{"formula": "GaIn2N3", "sg": "Cmcm", "xc": "HSE06", "calculated band gap [eV]": 1.25}
{"formula": "magnesium germanium nitride", "sg": "P3m1", "case": "(0001) in-plane biaxial strain of +3%", "xc": "PBE0", "calculated band gap [eV]": 1.75, "observed": "MgGeN2 (Pna21): band gap = 4.28 eV (film, optical transmittance)"}
{"formula": "rocksalt barium sulphide", "case": "under 1 GPa pressure", "xc": "PBEsol0", "calculated band gap [eV]": 3.85, "observed": "BaS (rock salt, Fm-3m) at ambient pressure: band gap = 3.78 eV (indirect)"}
{"formula": "PbZn5", "sg": "R32", "xc": "PBE", "calculated band gap [eV]": 0.00}
{"formula": "SiGe", "sg": "P-6m2", "case": "(0001) in-plane biaxial strain of -1.6%", "xc": "GFN1-xTB (tight binding)", "remark": "doubtful: the gap is so narrow that the bands may be crossed or inverted", "calculated band gap [eV]": 0.10, "observed": "Si0.5Ge0.5 (alloy, amorphous): optical gap = 1.45 eV (film, hydrogenated a-Si,Ge:H, about 50 at.% Ge, glow discharge, Tauc plot)"}
{"formula": "wurtzite InN", "sg": "P63mc", "xc": "rVV10", "calculated band gap [eV]": 0.00, "observed": "band gap = 0.69 eV (wurtzite, 298 K)"}
{"formula": "Si7Ge", "sg": "P-43m", "xc": "HSEsol", "calculated band gap [eV]": 0.92}
{"formula": "YInGa2O6", "sg": "R3", "xc": "WC", "calculated band gap [eV]": 2.21}
{"formula": "CuRuTa2", "sg": "P4mm", "xc": "PBEsol", "calculated band gap [eV]": 0.00}
{"formula": "rocksalt lead(II) selenide", "sg": "Fm-3m", "xc": "GW (G0W0@PBE)", "calculated band gap [eV]": 0.49, "observed": "band gap = 0.26 eV (NaCl type, at L)"}
{"formula": "TiCdPAs", "sg": "R3m", "case": "(0001) in-plane biaxial strain of +2%", "xc": "PBEsol", "calculated band gap [eV]": 0.54}
{"formula": "W2S3Se", "sg": "Pmc21", "xc": "HSE06", "calculated band gap [eV]": 1.38}
{"formula": "Sb2FeAlO6", "sg": "C2/m", "xc": "PBEsol", "calculated band gap [eV]": 0.00}
{"formula": "LaAlTe3", "sg": "P3m1", "xc": "B3PW91", "calculated band gap [eV]": 1.42}
{"formula": "GeSi7C8", "sg": "P3m1", "case": "ε_[0001] = -0.75%, uniaxial", "xc": "r²SCAN", "calculated band gap [eV]": 2.25}
{"formula": "t-zirconium dioxide", "case": "(001) in-plane biaxial strain of -3.6%", "xc": "HSE06", "calculated band gap [eV]": 6.06, "observed": "unstrained ZrO2 (tetragonal, P42/nmc): band gap = 5.8 eV"}
{"formula": "AlGaNAs", "sg": "Pmm2", "xc": "PBEsol", "calculated band gap [eV]": 0.00}
{"formula": "Cr2Se2Te", "sg": "R3m", "case": "in the unit cell of V2Se2Te", "xc": "rev-vdW-DF2", "calculated band gap [eV]": 0.00}
{"formula": "TiZrS4", "sg": "P21212", "xc": "r²SCAN+rVV10", "calculated band gap [eV]": 0.66}
{"formula": "NbTaO5", "sg": "Pm", "case": "ε_[001] = +2%, uniaxial", "xc": "PBE", "calculated band gap [eV]": 2.18}
{"formula": "Sn2GeSeTe2", "sg": "P3m1", "xc": "HSE06@PBE", "remark": "doubtful: the gap is so narrow that the bands may be crossed or inverted", "calculated band gap [eV]": 0.12}
{"formula": "B3AlP2Sb2", "sg": "Amm2", "xc": "PBEsol", "calculated band gap [eV]": 0.00}
{"formula": "CsO3Cl", "sg": "R3m", "xc": "PBE+D3(BJ)", "calculated band gap [eV]": 4.98}
{"formula": "Cs6OCl4", "sg": "R-3c", "case": "(0001) in-plane biaxial strain of -2%", "xc": "HSE06", "calculated band gap [eV]": 3.17}